Computed values

In3O6Sc (space group R3) was studied in SevenNet-l3i5 (machine-learned potential), where its K_0 equals 156 GPa.

Al3As2GaSb2 (space group Pm) was studied in PET-MAD-S 1.6 (machine-learned potential), where its K_0 equals 59 GPa.

Within SevenNet-l3i5 (machine-learned potential), Co7Rh3 (space group P3m1) is found to have a K_0 of 189 GPa.

AlInNb6 (space group Pm-3) was studied in MACE-MPA-0 (machine-learned potential), where its K_0 equals 122 GPa.

Within EAM (force field), Co3Ag (space group I4/mmm) is found to have a K_0 of 160 GPa.

CdMgO3Zn (space group P3m1) was studied in MACE-MPA-0 (machine-learned potential), where its K_0 equals 99 GPa.

Cd2As3P (space group C2) was studied in LDA, where its K_0 equals 51 GPa.

Ga3O6Sc (space group R-3) was studied in MACE-MPA-0+D3(BJ) (machine-learned potential), where its K_0 equals 160 GPa.

GeN8SiSn4 (space group Pm) was studied in MACE-MPA-0 (machine-learned potential), where its K_0 equals 139 GPa.

AsIn5P4 (space group R3m) was studied in GFN1-xTB (tight binding), where its K_0 equals 64 GPa.

Al2In2Sb3As (space group Cmm2) was studied in MACE-MPA-0 (machine-learned potential), where its K_0 equals 48 GPa.

AsBi4Sb3Se6Te6 (space group Pm) was studied in PET-OMat-S+D3(BJ) (machine-learned potential), where its K_0 equals 35 GPa.

Se3TeZn4 (space group P-43m) was studied in MACE-MPA-0 (machine-learned potential), where its K_0 equals 53 GPa.

SSe (space group P4/mmm) was studied in PBEsol, where its K_0 equals 87 GPa.

CoFeNi (space group P2/m) was studied in EAM (force field), where its K_0 equals 154 GPa. Experiment gives CoFeNi (alloy, Fm-3m) a bulk modulus of 177 GPa (from single-crystal sound velocities).

Hg2S3SeZn2 (space group Pmm2) was studied in Stillinger-Weber (force field), where its K_0 equals 70 GPa.